Computed values

Compound & Space group & Functional & Compression modulus [GPa] & measured \\
\hline
hcp Sc & - & optB86b-vdW & 57 & bulk modulus = 58.4 GPa (hcp, 298 K) \\
matlockite-type BaClF & No. 129 & MS2 & 46 & bulk modulus = 44 GPa (single crystal, 298 K, ultrasonic pulse echo and Brillouin scattering) \\